Calculations on TiSnS4 [P3m1] ((0001) plane strained biaxially by -2%) with rVV10 yield a lowest optical phonon at the zone centre (negative if imaginary) of 20.03 cm⁻¹. Calculations on BTe [R-3m] with r2SCAN+D3(BJ) yield a lowest optical phonon at the zone centre (negative if imaginary) of 96.23 cm⁻¹, a mean lattice thermal conductivity at 300 K of 49.42 W/(m K), a lattice thermal conductivity across the c axis at 300 K of 72.51 W/(m K), a lattice thermal conductivity along the c axis at 300 K of 3.239 W/(m K) and a mean lattice thermal conductivity at 300 K with a single isotope of each element of 79.48 W/(m K). Calculations on CaCdZn2S4 [Amm2] with vdW-DF2 yield a lowest optical phonon at the zone centre (negative if imaginary) of 48.53 cm⁻¹. Calculations on ScAgZn2 [F-43m] with HISS yield a lowest optical phonon at the zone centre (negative if imaginary) of 118.4 cm⁻¹. With r2SCAN, we obtain for Ga2Al5As2Sb5 [R3m] (+2.4% axial strain in the [0001] direction) a lowest optical phonon at the zone centre (negative if imaginary) of 30.96 cm⁻¹. With r2SCAN, we obtain for AlNbO4 [I-4m2] (+2% biaxial strain in the (001) plane) a lowest optical phonon at the zone centre (negative if imaginary) of 142.0 cm⁻¹, a mean lattice thermal conductivity at 300 K of 11.01 W/(m K), a lattice thermal conductivity across the c axis at 300 K of 12.99 W/(m K), a lattice thermal conductivity along the c axis at 300 K of 7.033 W/(m K) and a mean lattice thermal conductivity at 300 K with a single isotope of each element of 11.01 W/(m K). Experimentally, unstrained AlNbO4 (C2/m) has a thermal conductivity of 2 W/(m K) (polycrystal, 90.6% dense, 298 K, laser flash with DSC heat capacity). With PBEsol, we obtain for Sc2InN3 [Immm] ((010) plane strained biaxially by -1.6%) a lowest optical phonon at the zone centre (negative if imaginary) of 150.2 cm⁻¹, a mean lattice thermal conductivity at 300 K of 16.23 W/(m K) and a mean lattice thermal conductivity at 300 K with a single isotope of each element of 16.24 W/(m K). With r2SCAN, we obtain for Sr3Sc2O6 [I4/mmm] ((001) plane strained biaxially by +1.2%) a lowest optical phonon at the zone centre (negative if imaginary) of 61.61 cm⁻¹, a mean electronic relative permittivity of 3.723, a long-wavelength refractive index (mean over directions) of 1.930 and a birefringence (extraordinary less ordinary index) of -0.006. With PBEsol, we obtain for FrLiCuPo2 [I-4m2] a lowest optical phonon at the zone centre (negative if imaginary) of 45.94 cm⁻¹. Calculations on ScSbS3 [R3c] with r2SCAN yield a lowest optical phonon at the zone centre (negative if imaginary) of 64.90 cm⁻¹, a mean electronic relative permittivity of 8.363 and a long-wavelength refractive index (mean over directions) of 2.892. With PET-OMAD-S (machine-learned potential), we obtain for ZrHf3Al2C2 [P3m1] a lowest optical phonon at the zone centre (negative if imaginary) of 52.41 cm⁻¹. Calculations on Ba2AuCu [Fm-3m] (keeping the Ca2AuCu lattice) with SevenNet-l3i5 (machine-learned potential) yield a lowest optical phonon at the zone centre (negative if imaginary) of 84.33 cm⁻¹. Calculations on CdO [P6_3mc] with PBEsol yield a lowest optical phonon at the zone centre (negative if imaginary) of 35.51 cm⁻¹. Calculations on KInS2 [P3m1] with AM05 yield a lowest optical phonon at the zone centre (negative if imaginary) of 66.16 cm⁻¹. With PBEsol, we obtain for KBrCl2 [R-3m] a lowest optical phonon at the zone centre (negative if imaginary) of 77.47 cm⁻¹, a mean electronic relative permittivity of 2.624, a long-wavelength refractive index (mean over directions) of 1.620 and a birefringence (extraordinary less ordinary index) of 0.568. Calculations on Co2Pt2CuAl [P4mm] with MACE-MPA-0 (machine-learned potential) yield a lowest optical phonon at the zone centre (negative if imaginary) of 69.11 cm⁻¹. With optB86b-vdW, we obtain for hexagonal TiB2 (-2.25% axial strain in the [11-20] direction) a lowest optical phonon at the zone centre (negative if imaginary) of 508.0 cm⁻¹. With PBEsol, we obtain for ordered Ga0.5Al0.5N [R-3m] (+0.8% axial strain in the [11-20] direction) a lowest optical phonon at the zone centre (negative if imaginary) of 186.4 cm⁻¹, a mean lattice thermal conductivity at 300 K of 16.92 W/(m K), a lattice thermal conductivity across the c axis at 300 K of 16.82 W/(m K), a lattice thermal conductivity along the c axis at 300 K of 17.12 W/(m K) and a mean lattice thermal conductivity at 300 K with a single isotope of each element of 17.02 W/(m K). With MACE-MPA-0 (machine-learned potential), we obtain for Ir2Ni [P-3m1] (+1% axial strain in the [11-20] direction) a lowest optical phonon at the zone centre (negative if imaginary) of 88.48 cm⁻¹. With HISS, we obtain for TaNiSi [F-43m] (+2% equibiaxial strain in (001), other strain components zero) a lowest optical phonon at the zone centre (negative if imaginary) of 226.5 cm⁻¹. Calculations on K2PbSnSb2 [P3m1] (keeping the K2PbSnAs2 lattice) with LDA yield a lowest optical phonon at the zone centre (negative if imaginary) of 41.26 cm⁻¹. With HSE06, we obtain for CsKSn2O3 [C2] a lowest optical phonon at the zone centre (negative if imaginary) of 34.05 cm⁻¹. With PBEsol, we obtain for Cs6OTe2 [Fm-3m] a lowest optical phonon at the zone centre (negative if imaginary) of 21.44 cm⁻¹, a mean electronic relative permittivity of 4.748, a long-wavelength refractive index (mean over directions) of 2.179 and a birefringence (extraordinary less ordinary index) of 0.000. Calculations on Ca3BAsO3 [P63/mmc] with PBEsol yield a lowest optical phonon at the zone centre (negative if imaginary) of 79.56 cm⁻¹, a mean electronic relative permittivity of 5.303, a long-wavelength refractive index (mean over directions) of 2.303 and a birefringence (extraordinary less ordinary index) of -0.141.